Simulation summary

Formula	Symmetry	System	experiment	Theory	Remark	Result
HgBe3S2Se2	Pmm2	-	-	r2SCAN+D3(BJ)	doubtful: it includes the strain energy of another functional's geometry	formation energy -0.81 eV/atom
hexagonal La2O3	P-3m1	-	band gap 6.0 eV (approximate)	HSE06@PBE	-	computed band gap 5.66 eV
IrPtGeSi	Pm	(001) in-plane biaxial strain of +3.6%, no out-of-plane cell relaxation	-	PET-OMAD-S (machine-learned potential)	-	energy relative to the unstrained cell 48.86 meV/atom; mean in-plane stress, positive in tension 13.11 GPa
RhPtCu2	P4/mmm	in the RhPtAl2 lattice	-	GGA-PBEsol	-	density of states within about 0.2 eV of the Fermi level 1.362 states/eV per atom; mean Fermi velocity 2.560 10⁵ m/s; spin polarisation near the Fermi level -31.64 %; largest spin moment on one atom 0.628 μB; Drude plasma energy (mean over directions) 5.604 eV; Drude plasma energy (in the basal plane) 5.474 eV
Ga3Al2Sb5	Imm2	-	-	PBE+D3+SOC	-	hole mass (harmonic mean over directions) 0.069 m_e
orthorhombic perovskite MgGeO3	-	-	MgGeO3 (Pbca): optical gap 5.68 eV (polycrystal, 295 K, diffuse reflectance)	mBJ	-	computed smallest direct gap 4.671 eV
LaBi3	Pm-3m	-	-	MACE-MPA-0 (machine-learned potential)	-	bulk modulus 53 GPa
TaMoRuCo	Pmmm	-	-	PET-OMat-S (machine-learned potential)	-	formation energy -0.05 eV/atom
Na2GeO3	Cmc21	(001) in-plane biaxial strain of +3%	-	HSE06@PBE	-	computed band gap 4.78 eV
InTe	-	nanosheet, biaxially strained in plane by +1%	-	GGA-PBE	-	computed band gap 1.19 eV
ordered In0.75Ga0.25Se	P3m1	-	-	PBE+D3(BJ)	-	formation energy -0.48 eV/atom
TlBiS2	R-3m	-	band gap 0.4 eV	GW (G₀W₀@PBEsol)	-	computed band gap 0.82 eV
TiAs	Fm-3m	(001) in-plane biaxial strain of -4.5%, no out-of-plane cell relaxation	-	WC	-	density of states within about 0.2 eV of the Fermi level 0.657 states/eV per atom; mean Fermi velocity 4.941 10⁵ m/s; energy relative to the unstrained cell 88.25 meV/atom; mean in-plane stress, positive in tension -20.89 GPa
ordered In0.75Ga0.25N	Pm-3m	-	-	r²SCAN	-	shear modulus (Hill average) 112.2 GPa; Young's modulus (Hill average) 282.4 GPa; elastic constant C11 299.2 GPa; elastic constant C12 142.2 GPa; elastic constant C44 142.7 GPa; Poisson's ratio (Hill average) 0.258
MnTe	P63/mmc	-	ordered moment 5 μB (NiAs type, for Mn)	GGA-PBEsol	-	mean Fermi velocity 3.301 10⁵ m/s; largest spin moment on one atom 3.744 μB
cadmoselite (CdSe)	-	-	C44 13 GPa, Poisson's ratio 0.37, longitudinal speed of sound 3.68 km/s (polycrystal, 295 K, ultrasonic pulse-echo), transverse speed of sound 1.622 km/s (polycrystal, 295 K, ultrasonic pulse-echo), Debye temperature 181 K	PET-MAD-S 1.6 (machine-learned potential)	-	elastic constant C44 13.78 GPa; Poisson's ratio (Hill average) 0.349; longitudinal speed of sound in a polycrystal 3.560 km/s; transverse speed of sound in a polycrystal 1.714 km/s; elastic Debye temperature 187.1 K